Simulation summary

Q: What does MEAM (force field) give for CoFeMnNi5 in #25?
A: The average volume per atom is 11.3 Å^3/atom.

Task: estimate the GGA-PBE result for NiSi2Ti in #123 (+1.5% biaxial strain in the (001) plane).
Answer: average volume per atom 13.1 Å^3/atom

Q: What does LDA give for GaInS3 in #155?
A: The average volume per atom is 19.6 Å^3/atom.

Q: What does optB86b-vdW give for Au3FeZr2 in #166 (remark: doubtful)?
A: The average volume per atom is 17.6 Å^3/atom.

Q: What does GGA-PBE give for CGe11 in #8?
A: The average volume per atom is 21.8 Å^3/atom.

Q: What does GFN1-xTB (tight binding) give for C3Si5 in #6?
A: The average volume per atom is 13.8 Å^3/atom.

Task: estimate the SevenNet-0 (machine-learned potential) result for Ba3HfO9Ti2 in #25.
Answer: average volume per atom 14.0 Å^3/atom

Q: What does GGA-PBE give for Ga2O4Pb in #9?
A: The average volume per atom is 15.9 Å^3/atom.
Experimentally, Ga2O4Pb (P1) has a volume of 15.07 Å³/atom (diffraction).

Task: estimate the optB88-vdW result for RuVIr2Si8 in P2/m (at 2.5 GPa).
Answer: average volume per atom 15.1 Å^3/atom

Q: What does MACE-MPA-0 (machine-learned potential) give for C6Cs2IrLiN6 in #225 (+3.6% biaxial strain in the (001) plane)?
A: The average volume per atom is 20.7 Å^3/atom.
Experimentally, unstrained C6Cs2IrLiN6 (Fm-3m) has a volume of 19.25 Å³/atom (diffraction).

Q: What does AM05 give for MnS2 in Pnnm (+0.75% uniaxial strain along [100])?
A: The average volume per atom is 13.5 Å^3/atom.
When unstrained MnS2 (Pa-3) is measured, the volume is 18.76 Å³/atom (diffraction).

Q: What does PBE+U give for Co2O7Tc2 in #141?
A: The average volume per atom is 11.3 Å^3/atom.

Q: What does rev-vdW-DF2 give for PbSiSe3 in R3m (-1.6% biaxial strain in the (0001) plane)?
A: The average volume per atom is 24.9 Å^3/atom.

Task: estimate the r²SCAN result for SiSn in I-4m2.
Answer: average volume per atom 21.6 Å^3/atom

Q: What does LDA give for 1T-HfSe2 in P-3m1 (-1.5% biaxial strain in the (0001) plane)?
A: The average volume per atom is 22.6 Å^3/atom.

Q: What does LDA give for ordered Cd0.5Hg0.5Se in #115 (at 4 GPa)?
A: The average volume per atom is 26.0 Å^3/atom.

Task: estimate the GFN1-xTB (tight binding) result for lonsdaleite-type Sn.
Answer: average volume per atom 34.5 Å^3/atom
Measurements on Sn (I41/amd) find a volume of 27.06 Å³/atom (298 K, diffraction).

Q: What does GGA-PBE give for Ge4MnSe2Te3 in #107?
A: The average volume per atom is 25.1 Å^3/atom.

Q: What does GGA-PBE give for O8ScTa2Y in #3?
A: The average volume per atom is 12.4 Å^3/atom.

Q: What does GGA-PBEsol give for HfZr2TiO8 in I-4 (+1% uniaxial strain along [110])?
A: The average volume per atom is 10.9 Å^3/atom.

Task: estimate the GGA-PBE result for AlNiO6Sm2 in #123 (at 4.5 GPa).
Answer: average volume per atom 10.5 Å^3/atom

Q: What does GFN1-xTB (tight binding) give for NbS2Se2W in #187?
A: The average volume per atom is 17.3 Å^3/atom.

Q: What does r²SCAN give for ordered InTe0.5S0.5 in #69 (-0.8% uniaxial strain along [001])?
A: The average volume per atom is 30.0 Å^3/atom.

Q: What does GGA-PBEsol give for Se5V2 in #139?
A: The average volume per atom is 33.4 Å^3/atom.

Task: estimate the GFN1-xTB (tight binding) result for MoNbS4 in #164 (+0.8% biaxial strain in the (0001) plane) (remark: doubtful: it relaxed to a cell whose proportions differ from the given one's by over 8%).
Answer: average volume per atom 17.2 Å^3/atom

Task: estimate the GGA-PBEsol result for CsTlTiBr6 in P3m1.
Answer: average volume per atom 32.0 Å^3/atom

Q: What does MACE-MPA-0+D3(BJ) (machine-learned potential) give for O7Ta2Zn2 in #227?
A: The average volume per atom is 12.3 Å^3/atom.

Q: What does PET-MAD-S 1.6 (machine-learned potential) give for vacancy-ordered double perovskite Cl6Cs2Sn in #225?
A: The average volume per atom is 31.9 Å^3/atom.
Measurements on it find a volume of 30.78 Å³/atom (diffraction).

Task: estimate the PBE+D3(BJ) result for Ga3InSe2Te2 in #156.
Answer: average volume per atom 28.3 Å^3/atom

Task: estimate the GGA-PBEsol result for O5TaV in #26.
Answer: average volume per atom 11.8 Å^3/atom
In the lab, O5TaV (Pnma) shows a volume of 16.19 Å³/atom (diffraction).

Task: estimate the PET-OMat-S (machine-learned potential) result for InRb2ScSe4 in #121.
Answer: average volume per atom 31.9 Å^3/atom

Task: estimate the PET-OMat-S (machine-learned potential) result for MoO2Se in #123 (at 15 GPa).
Answer: average volume per atom 16.6 Å^3/atom